Computed values

triclinic C30H12O4 (space group P-1) (at 4 GPa) was studied in HSE06+D3, where its mean atomic volume equals 8.3 Å^3/atom. When C30H12O4 (P-1) at ambient pressure is measured, the volume is 9.88 Å³/atom (298 K, diffraction). Within r2SCAN, tetragonal Sc5Ag4Cd (space group P4/mmm) is found to have a density of 6.280 g/cm^3, an average nearest-neighbor distance of 2.960 Å, a lattice parameter a of 3.416 Å, a c lattice constant of 17.42 Å and an avg. NN distance at the Cd site (8 neighbors) of 3.058 Å. β-Ga2Se3 (space group Cc) was studied in r2SCAN, where its mean atomic volume equals 25.2 Å^3/atom. In the lab, it shows a volume of 24.56 Å³/atom (diffraction). Ge3Si3N8 (space group R3) (+3% uniaxial strain along [0001]) was studied in LDA, where its calculated energy gap equals 2.85 eV. Within HSE06, tetragonal FePt3 (space group I4/mmm) ((001) in-plane biaxial strain of -0.75%) (remark: doubtful) is found to have an elastic strain energy of 1.289 meV per atom and a direction-averaged in-plane stress σ_ip (positive for tension) of -1.712 GPa. tetragonal HfZrZn12In2 (space group I4/mmm) (fixed HfZrPd12In2 cell) was studied in HSE06, where its density of states N(E) averaged over approximately E_F ± 0.4 eV equals 0.373 states/eV per atom. monoclinic Ge2H6Zn (space group P21/c) was studied in HSE06+D3, where its mean atomic volume equals 14.3 Å^3/atom. Within r2SCAN, tetragonal TiPd (space group P4/nmm) is found to have a ΔH_f of -0.54 eV/atom. rhombohedral Fe7Cr6 (space group R-3m) ((0001) in-plane biaxial strain of +1%) was studied in MEAM (force field), where its elastic strain energy equals 2.312 meV per atom and its direction-averaged in-plane stress σ_ip (positive for tension) equals 2.985 GPa. Within r2SCAN, TaTi2 (space group Fd-3m) is found to have a c44 of 4.16 GPa, a maximum local spin moment of 0.701 μB and a ν (Hill average) of 0.462. δ-Pd2Al3 (+2% uniaxial strain parallel to [1-100]) was studied in HSE06, where its density of states N(E) averaged over approximately E_F ± 0.2 eV equals 0.201 states/eV per atom. Within PET-OMat-S (machine-learned potential), monoclinic Y2Cr2Si3 (space group C2/m) is found to have a wavenumber of the lowest-lying optical phonon at the Brillouin zone centre (negative if imaginary) of 95.07 cm-1. orthorhombic Mg2Ni2Al (space group Immm) ([001]–[100] shear strain: +4.5%) was studied in LDA, where its density of states N(E) averaged over approximately E_F ± 0.2 eV equals 0.434 states/eV per atom. Y5HfN6 (space group C2/m) (at 5 GPa) was studied in r2SCAN+D3(BJ)-ATM+SOC, where its density of states N(E) averaged over approximately E_F ± 0.4 eV equals 0.118 states/eV per atom. Within PBEsol, monoclinic Co2AgPd (space group P21/m) (remark: without LO-TO splitting) is found to have a maximum zone-center phonon frequency (no LO-TO splitting) of 286 cm-1. Within SevenNet-0 (machine-learned potential), hexagonal Zr2FeSi3 (space group P63/mmc) is found to have a mean atomic volume of 14.6 Å^3/atom.